[PET-OMat-S (machine-learned potential)] ordered MgSn0.75Si0.25N2 (space group P3m1, No. 156): lowest zone-centre optic mode frequency (negative when imaginary) = 84.60 cm⁻¹
[MACE-MPA-0 (machine-learned potential)] CuInSSe (space group Pmm2, No. 25), -2.25% uniaxial strain along [100]: lowest zone-centre optic mode frequency (negative when imaginary) = 55.15 cm⁻¹
[PBE] Au2NiAg (space group F-43m, No. 216), at 10 GPa: cell parameter a = 6.252 Å, density = 15.23 g/cc, mean nearest-neighbour (NN) spacing = 2.707 Å, ⟨d⟩ from the Au site to its 8 NNs = 2.707 Å
[GFN1-xTB (tight binding)] Pt (space group Fm-3m): V/N = 17.3 A^3/atom [experiment: volume 15.08 Å³/atom (diffraction)]
[PET-OMAD-S+D3(BJ) (machine-learned potential)] In5Al3N4P4 (space group P3m1) (remark: without LO-TO splitting): highest-frequency Γ mode without LO–TO splitting = 722 cm⁻¹
[PBE+D3(BJ)] NbWSe4 (space group C2/m, No. 12), -1% biaxial strain in the (100) plane: cell parameter a = 25.92 Å, lattice parameter b = 3.319 Å, c = 5.745 Å, density = 8.166 g/cc, mean nearest-neighbour (NN) spacing = 2.542 Å, shortest Se–neighbor distance in the first coordination shell = 2.531 Å
[PBE] Al3Cu2 (space group P-3m1, No. 164): V/N = 15.0 A^3/atom
[HSE06+D3(BJ)] trigonal Te (space group P3121), +1.5% biaxial strain in the (10-10) plane, other dimensions held: theoretical band gap = 0.59 eV [experiment: unstrained Te (P3121): band gap 0.33 eV (0 K)]
[PET-MAD-S 1.6+D3(BJ) (machine-learned potential)] AsSbSeTe2 (space group R3m, No. 160): V/N = 28.7 A^3/atom
[MACE-MPA-0 (machine-learned potential)] ordered CaZrSe1.5Te1.5 (space group Amm2, No. 38) (remark: doubtful: it includes the strain energy of another functional's geometry): E_f = -1.13 eV per atom
[rev-vdW-DF2] Ni3Sb2PCl (space group C2, No. 5), -3% uniaxial strain along [001]: DOS near EF (about ±0.4 eV) = 0.513 states/eV per atom
[rev-vdW-DF2] Pb2OF2 (space group C2/m) (remark: doubtful): harmonic mean of the directional hole effective masses = 1.337 m₀
[MACE-MPA-0 (machine-learned potential)] AgZn3SbO6 (space group R-3c, No. 167): E_f = -1.21 eV per atom
[PET-OMAD-S (machine-learned potential)] VZr2N3 (space group P-3m1, No. 164): V/N = 10.6 A^3/atom
[HSE06@PBE] Mo3SSe3Te2, sheet, +1% biaxial strain in its plane (remark: doubtful): E_vac − E_VBM = 5.38 eV
[PBEsol] ordered Zr0.5Ti0.5Cu (space group P4mm, No. 99), -0.5% biaxial strain in the (001) plane (remark: doubtful): net spin moment = 0.20 μB/atom
[PBE] Zr2TiPdSi4 (space group Pm, No. 6), -2.4% biaxial strain in the (001) plane: largest Zr–ligand distance in the first coordination shell = 3.248 Å, ε⊥ (normal to the (001) plane) = 3.647 %
[HSE06@PBE] ZnSO4 (space group F-43m, No. 216): theoretical direct band gap = 6.218 eV
[PBE+D3(BJ)] Ag2MnSiO4 (space group P-3m1), +4.5% biaxial strain in the (0001) plane, other dimensions held (remark: doubtful): total energy per atom referenced to zero strain = 52.63 meV atom⁻¹
[PET-OMat-S (machine-learned potential)] ordered Cs2Hf0.5Zr0.5I6 (space group R-3m, No. 166), +2% biaxial strain in the (10-10) plane: total energy per atom referenced to zero strain = 1.549 meV atom⁻¹, average in-plane normal stress (+ tensile, − compressive) = 0.235 GPa
[PET-OMat-S (machine-learned potential)] ordered Mo5Ge1.5Si1.5 (space group Fmm2, No. 42) (remark: without LO-TO splitting): highest-frequency Γ mode without LO–TO splitting = 412 cm⁻¹
[MACE-MPA-0 (machine-learned potential)] ordered Mg0.25Cd0.25Zn0.5O (space group Pm, No. 6): lowest zone-centre optic mode frequency (negative when imaginary) = 45.55 cm⁻¹
[PET-OMat-S (machine-learned potential)] SiC (space group P3m1, No. 156), -0.75% biaxial strain in the (0001) plane: V/N = 10.3 A^3/atom [experiment: unstrained SiC (R3m): volume 10.35 Å³/atom (diffraction)]
[PBE] ScGa2AlO6 (space group R3, No. 146), -1.5% biaxial strain in the (0001) plane: cell parameter a = 4.996 Å, c = 13.87 Å, density = 5.109 g/cc, mean nearest-neighbour (NN) spacing = 1.924 Å, shortest Ga–neighbor distance in the first coordination shell = 1.943 Å, largest Ga–ligand distance in the first coordination shell = 2.134 Å